{"formula": "MgAl2SnO6", "sg": "R32", "case": "at a pressure of 8 GPa", "xc": "CHGNet 0.3.0 (machine-learned potential)", "V/N [A^3/atom]": 9.5}
{"formula": "SrPbSnTiO6", "sg": "I-4", "xc": "DFT (LDA)", "remark": "doubtful", "average electron effective mass [mₑ]": 0.66}
{"formula": "ordered WS1.5Se0.5", "sg": "Cm", "case": "+2% (100) biaxial strain, out-of-plane dimension fixed", "xc": "GFN1-xTB (tight binding)", "energy difference ΔE with respect to the unstrained lattice [meV/atom]": 9.872, "⟨σ∥⟩ (tension positive) [GPa]": 4.379}
{"formula": "HfZrS4", "sg": "P-3m1", "case": "+2.4% biaxial strain in the (0001) plane", "xc": "PBE+D3(BJ)", "calculated direct gap Eg,dir [eV]": 1.270}
{"formula": "BaSrZr2O6", "sg": "Pmm2", "case": "-1% uniaxial strain along [100]", "xc": "DFT-PBEsol", "average electron effective mass [mₑ]": 0.60}
{"formula": "MgGeN2", "sg": "Pna21", "case": "on the lattice of MgSiN2", "xc": "DFT-PBEsol", "lowest zone-center optical phonon frequency (negative if imaginary) [cm-1]": 151.3, "mean clamped-ion dielectric constant": 4.744, "isotropically averaged refractive index n(λ → ∞)": 2.178}
{"formula": "SrFeCO2", "sg": "P4/mmm", "xc": "CHGNet 0.3.0 (machine-learned potential)", "shear modulus (VRH average) [GPa]": 50.39, "Hill Young's modulus EH [GPa]": 127.2, "stiffness matrix element C11 [GPa]": 156.2, "stiffness matrix element C12 [GPa]": 50.25, "stiffness matrix element C13 [GPa]": 44.83, "stiffness matrix element C33 [GPa]": 218.5}
{"formula": "cadmium germanium nitride", "sg": "P3m1", "case": "+3% (10-10) biaxial strain", "xc": "DFT-PBEsol", "V/N [A^3/atom]": 13.9}
{"formula": "Ru3Pt", "sg": "Imm2", "case": "+2.25% (001) biaxial strain", "xc": "SCAN", "density of states within about 0.2 eV of the Fermi energy [states/eV per atom]": 1.110, "mean Fermi velocity ⟨vF⟩ [10⁵ m/s]": 3.892}
{"formula": "NiFe", "sg": "R-3m", "case": "+1% (0001) biaxial strain", "xc": "EAM (force field)", "V/N [A^3/atom]": 11.4, "expt.": "unstrained NiFe (P4/mmm): volume = 11.49 Å³/atom (diffraction)"}
{"formula": "TiO2", "sg": "Fd-3m", "case": "-2.4% biaxial strain in the (001) plane", "xc": "DFT-PBEsol", "remark": "doubtful", "orientationally averaged effective hole mass (harmonic average) [mₑ]": 1.253, "expt.": "unstrained TiO2 (anatase, I41/amd): hole mass = 0.8 m_e (298 K)"}
{"formula": "alpha-NaFeO2-type SrHfN2", "sg": "R-3m", "xc": "PET-OMat-S (machine-learned potential)", "stiffness matrix element C44 [GPa]": 97.09, "VRH Poisson's ratio": 0.207, "longitudinal acoustic velocity (polycrystalline average) [km s⁻¹]": 5.936, "vt (polycrystal) [km s⁻¹]": 3.609, "θD^el [K]": 487.5}
{"formula": "GdTi2F11", "sg": "Ibam", "xc": "PBE+U", "highest spin magnetic moment among all atomic sites [μ_B]": 6.830}
{"formula": "LiBiGe2O6", "sg": "P4/mmm", "case": "at 3 GPa", "xc": "DFT (LDA)", "calculated direct gap Eg,dir [eV]": 1.675}
{"formula": "TaZrCu", "sg": "I4mm", "xc": "WC", "remark": "doubtful", "mean Fermi velocity ⟨vF⟩ [10⁵ m/s]": 3.036}
{"formula": "t-hafnium(IV) oxide", "case": "at a pressure of 4 GPa", "xc": "DFT-PBEsol", "remark": "without LO-TO splitting", "highest optical phonon frequency at Γ [cm-1]": 684, "expt.": "HfO2 (P21/c) at ambient pressure: highest zone-centre phonon = 773 cm⁻¹ (Raman scattering)"}
{"formula": "hcp cobalt metal", "case": "-4.5% (0001) biaxial strain", "xc": "SevenNet-l3i5 (machine-learned potential)", "energy difference ΔE with respect to the unstrained lattice [meV/atom]": 30.91, "⟨σ∥⟩ (tension positive) [GPa]": -14.71}
{"formula": "YScN2", "sg": "P4/mmm", "case": "shear strain of +3.6% between the [001] and [110] directions", "xc": "DFT-PBE", "energy difference ΔE with respect to the unstrained lattice [meV/atom]": 7.422, "σ_shear [GPa]": 4.981}
{"formula": "ordered Zr0.5Ti0.5Se2", "sg": "P-4m2", "case": "at a pressure of 3 GPa", "xc": "DFT-r2SCAN", "remark": "doubtful: the gap is so narrow that the bands may be crossed or inverted", "calculated band-gap energy [eV]": 0.13}
{"formula": "V2TaMoS8", "sg": "P-6m2", "case": "+1.5% biaxial strain in the (0001) plane", "xc": "DFT-PBEsol", "density of states within about 0.4 eV of the Fermi energy [states/eV per atom]": 0.417, "spin polarisation in the vicinity of the Fermi level [%]": -18.73, "highest spin magnetic moment among all atomic sites [μ_B]": 0.967}
{"formula": "ZrGeO4", "sg": "I41/a", "case": "+0.75% uniaxial strain along [001]", "xc": "rigid-ion Morse (force field)", "V/N [A^3/atom]": 10.6, "expt.": "unstrained ZrGeO4 (I41/a): volume = 10.41 Å³/atom (diffraction)"}
{"formula": "Ga2Al4PAs5", "sg": "Cm", "xc": "DFT-PBEsol", "cell parameter a [Å]": 14.79, "cell length b [Å]": 3.981, "c-axis length [Å]": 9.498, "density [g/cm3]": 4.031, "average distance from each atom to its closest neighbor [Å]": 2.425, "β (conventional cell) [degrees]": 105.8}
{"formula": "Li2TaNbO6", "sg": "R3", "case": "-2.25% (11-20) biaxial strain", "xc": "PET-OMat-S (machine-learned potential)", "energy difference ΔE with respect to the unstrained lattice [meV/atom]": 9.247, "⟨σ∥⟩ (tension positive) [GPa]": -6.211}
{"formula": "CuBi", "sg": "P63/mmc", "case": "+2.4% uniaxial strain parallel to [1-100]", "xc": "PET-MAD-S 1.6 (machine-learned potential)", "remark": "without LO-TO splitting", "highest optical phonon frequency at Γ [cm-1]": 185}
{"formula": "GaAl2", "sg": "I4/mmm", "case": "at a pressure of 4 GPa", "xc": "PET-OMat-S (machine-learned potential)", "lowest zone-center optical phonon frequency (negative if imaginary) [cm-1]": 72.33}
{"formula": "CdB2HfO6", "sg": "R-3", "case": "+1.6% (0001) biaxial strain", "xc": "DFT-PBEsol", "perpendicular strain ε⊥ along the (0001) normal [%]": -1.990}
{"formula": "K4CdP2", "sg": "R-3m", "case": "+1% uniaxial strain along [0001]", "xc": "HSE06@PBE", "calculated direct gap Eg,dir [eV]": 1.738}
{"formula": "Y2Ni2BiSb", "sg": "R3m", "case": "-1.5% (0001) biaxial strain", "xc": "DFT-PBEsol", "perpendicular strain ε⊥ along the (0001) normal [%]": 1.212}
{"formula": "CdSiNSb", "sg": "P3m1", "case": "-0.75% uniaxial strain along [1-100]", "xc": "DFT-PBE", "V/N [A^3/atom]": 21.7}
{"formula": "Pb3O2S", "sg": "P-3m1", "xc": "DFT-PBEsol", "density [g/cm3]": 9.609, "average distance from each atom to its closest neighbor [Å]": 2.654, "cell parameter a [Å]": 3.817, "c-axis length [Å]": 9.388, "mean distance between the lead site and the 6 closest atoms [Å]": 2.709}
{"formula": "InBSeF4", "sg": "F-43m", "xc": "DFT-PBE", "remark": "doubtful: it includes the strain energy of another functional's geometry", "E_form [eV per atom]": -1.87}
{"formula": "CuInF2Cl2", "sg": "P4mm", "xc": "PBE+D3(BJ)", "V/N [A^3/atom]": 16.9}